Calculated properties

Within HISS, Al<sub>4</sub>Rh<sub>3</sub>Cu in Im-3m, no. 229 is found to have a calculated band gap of 0.00 eV. NiAuPb2 in P-3m1 (-1.2% biaxial strain in the (10-10) plane) was studied in hybrid DFT (HSE06), where its calculated band gap equals 0.00 eV. Within B1WC, Au<sub>3</sub>RbS<sub>2</sub> in P-3m1, no. 164 (in the CsAu<sub>3</sub>S<sub>2</sub> lattice) is found to have a calculated band gap of 3.18 eV. Within HSE06+D3(BJ), GaInSe<sub>2</sub>I<sub>2</sub> in Cm, no. 8 (biaxial ε<sub>∥</sub> = +1.5%, (010) plane) is found to have a calculated band gap of 2.03 eV. ZrSi<sub>5</sub>N<sub>8</sub> in R-3m, no. 166 (in the ZrGe<sub>5</sub>N<sub>8</sub> lattice) was studied in MS1, where its calculated band gap equals 1.44 eV. ordered Sc<sub>0.75</sub>In<sub>0.25</sub>N in I4/mmm, no. 139 (P = 1.5 GPa) was studied in optB88-vdW, where its calculated band gap equals 0.65 eV. CuAl2Se3I in Cm (at 4 GPa) was studied in HSE12s+SOC, where its calculated band gap equals 2.52 eV. moganite (SiO<sub>2</sub>) (biaxial ε<sub>∥</sub> = +1.5%, (010) plane) was studied in r2SCAN+D3(BJ)-ATM, where its calculated band gap equals 6.56 eV. Experimentally, unstrained SiO2 (amorphous, fused silica) has a band gap of 9.0 eV (298 K). BP in P6<sub>3</sub>/mmc, no. 194 was studied in r2SCAN50, where its calculated band gap equals 2.95 eV. As measured, BP (F-43m) has a band gap of 2.0 eV (300 K). Within PBEsol+D3(BJ), MgZn7O8 in P3m1 is found to have a calculated band gap of 0.99 eV. ZrSc<sub>2</sub>N<sub>2</sub> in R-3m, no. 166 was studied in hybrid DFT (HSE06), where its calculated band gap equals 0.00 eV. Within hybrid DFT (HSE06), AlGaB<sub>2</sub>N<sub>4</sub> in Pm, no. 6 is found to have a calculated band gap of 5.26 eV. Within hybrid DFT (HSE06), PtLa in P6<sub>3</sub>/mmc, no. 194 is found to have a calculated band gap of 0.00 eV. In the lab, PtLa (Cmcm) shows a band gap of 0 eV (a metal, no gap). Within PBEsol+D3, Ag<sub>3</sub>Cs<sub>3</sub>P<sub>2</sub> in R-3m, no. 166 is found to have a calculated band gap of 1.44 eV. Within DFT (LDA), Sr<sub>2</sub>TeI<sub>2</sub> in P-3m1, no. 164 (+2% (0001) biaxial strain, out-of-plane dimension fixed) is found to have a calculated band gap of 2.49 eV. TiSnPtS6 in R3 (+1.2% biaxial strain in the (0001) plane) was studied in HSEsol+SOC, where its calculated band gap equals 1.16 eV.